Calculated properties

formula & space group & system & method & remark & result & measured \\
\hline
InZnHf$_4$N$_2$ & P$\bar{6}$m2, #187 & aluminum incorporated on the zinc sublattice, 1/4 substitution & HSE & - & ΔE$_{sub}$ -0.44 eV & - \\
Sc3ZrPd2 & P4/mmm & (101) surface, 12.6 Å film & v2-sregTM & doubtful & density of electronic states g(E) within roughly 0.2 eV on either side of the Fermi level 1.055 states/eV per atom & - \\
NiNb$_3$Se$_6$ & P6$_3$22, #182 & gallium incorporated on the nickel sublattice, 1/4 substitution & r²SCAN & not the ground state & density of electronic states g(E) within roughly 0.4 eV on either side of the Fermi level 0.493 states/eV per atom; electron spin polarization in an energy window around E$_F$ 6.85 %; net spin magnetic moment per cell 4.562 μB; highest spin magnetic moment among all atomic sites 1.139 μB & - \\
Mo$_3$WNbTa & P2$_1$/m, #11 & - & GGA-PBEsol & - & E$_{form}$ -0.10 eV per atom & - \\
ordered InP$_{0.5}$Sb$_{0.5}$ & P1, #1 & - & r²SCAN & - & calculated electronic gap between occupied and empty levels 0.178 eV & - \\
NiMn$_2$O$_8$ & P$\bar{3}$, #147 & 2D sheet, thickness of 3 layers & HSE & - & VBM depth below vacuum 8.88 eV & - \\
V$_2$Ti$_3$N$_4$ (001) surface & C2/m, #12 & film thickness 12.4 Å & r2SCAN+D3(BJ)-ATM & - & work function Φ 3.83 eV & - \\
Ga$_7$InTeSe$_7$ & P3m1, #156 & chlorine incorporated on the selenium sublattice (site 3 of 7), 1/21 substitution & rVV10 & - & ΔE$_{sub}$ 0.26 eV & - \\
Cs$_2$SCl$_4$Br$_2$ (100) surface & I4/mmm, #139 & film thickness 11.1 Å & HSE & - & average nearest-neighbor distance 2.627 Å; film thickness measured between the outermost atomic centers 10.91 Å; closest atom–atom distance 2.206 Å & - \\
ZrPd2Au & I4/mmm & (100) surface, 6.0 Å film & HSE & - & work function Φ 4.15 eV & - \\
Cs$_3$ClBr$_2$ (10$\bar{1}$0) surface & P$\bar{3}$m1, #164 & film thickness 13.0 Å & HSE & - & calculated VBM–CBM gap 4.07 eV & - \\
Ni4Cu3Al7 & Amm2 & Cd substituting for Cu (site 2 of 3), 16.7% Cd & r2SCAN+rVV10 & - & density of electronic states g(E) within roughly 0.4 eV on either side of the Fermi level 0.271 states/eV per atom & - \\
InRhLa & P31m, #157 & neutral antisite rhodium on the indium sublattice, 27-site supercell & HSE & - & density of electronic states g(E) within roughly 0.4 eV on either side of the Fermi level 0.586 states/eV per atom & - \\
InWO$_4$ (010) surface & Cmmm, #65 & film thickness 3.5 Å & r2SCAN+rVV10 & - & work function Φ 4.18 eV & - \\
TlLiCs$_2$Cl$_6$ & Fm$\bar{3}$m, #225 & sodium incorporated on the lithium sublattice, 1/4 substitution & DD-PBE0 & - & calculated electronic gap between occupied and empty levels 3.910 eV & - \\
Ga$_3$CuAs$_2$Se$_2$ & P$\bar{4}$m2, #115 & bismuth incorporated on the arsenic sublattice, 1/8 substitution & r²SCAN & - & ΔE$_{sub}$ 1.45 eV & - \\
V2Ru & P-3m1 & (0001) surface, 13.3 Å film & r²SCAN & - & work function Φ 3.97 eV & - \\
Pb$_7$S$_5$Se$_2$ & R$\bar{3}$m, #166 & neutral vacancy on the sulfur sublattice (site 3 of 3), relative to the pure elements, supercell of 42 atoms & HSE & doubtful: it includes the strain energy of another functional's geometry & formation enthalpy 2.32 eV & - \\
Cs3KNa2As2 & C2/m & - & SCAN & doubtful: it includes the strain energy of another functional's geometry & E$_{form}$ -0.38 eV per atom & - \\
Al$_7$P$_6$As & Imm2, #44 & silicon incorporated on the aluminum sublattice (site 1 of 4), 1/14 substitution & LDA & doubtful & net spin magnetic moment per cell 0.011 μB; highest spin magnetic moment among all atomic sites 0.000 μB & - \\
TiVO3 & P1 & Hf substituting for Ti (site 3 of 4), 1 in 8 & r²SCAN & not the ground state & density of electronic states g(E) within roughly 0.4 eV on either side of the Fermi level 0.338 states/eV per atom; electron spin polarization in an energy window around E$_F$ -1.95 %; net spin magnetic moment per cell 16.21 μB; highest spin magnetic moment among all atomic sites 1.925 μB & - \\
V$_3$P & Pm$\bar{3}$n, #223 & - & HSE & doubtful: the average over energy may be far from the value at the Fermi level itself, and can even change the other way & density of electronic states g(E) within roughly 0.4 eV on either side of the Fermi level 0.411 states/eV per atom & - \\
brannerite-type Ti$_2$UO$_6$ & - & - & GGA-PBEsol & - & lattice parameter a 9.901 Å; b 3.728 Å; unit-cell parameter c 6.826 Å; density ρ 6.543 g/cm3; average nearest-neighbor distance 1.931 Å; cell angle beta (conventional cell) 120.0 degrees & a = 9.812, b = 3.77, c = 6.925 Å (brannerite (monoclinic), powder, diffraction, on the paper's own axes), density 6.35 g/cm³ (brannerite, single crystal) \\
SbTe$_5$ & P2/m, #10 & phosphorus incorporated on the antimony sublattice, 1/4 substitution & HSE & doubtful: the cells may differ in a second way, such as a distortion that only some of them made, so their differences needn't come from the stated change & density of electronic states g(E) within roughly 0.4 eV on either side of the Fermi level 0.248 states/eV per atom & - \\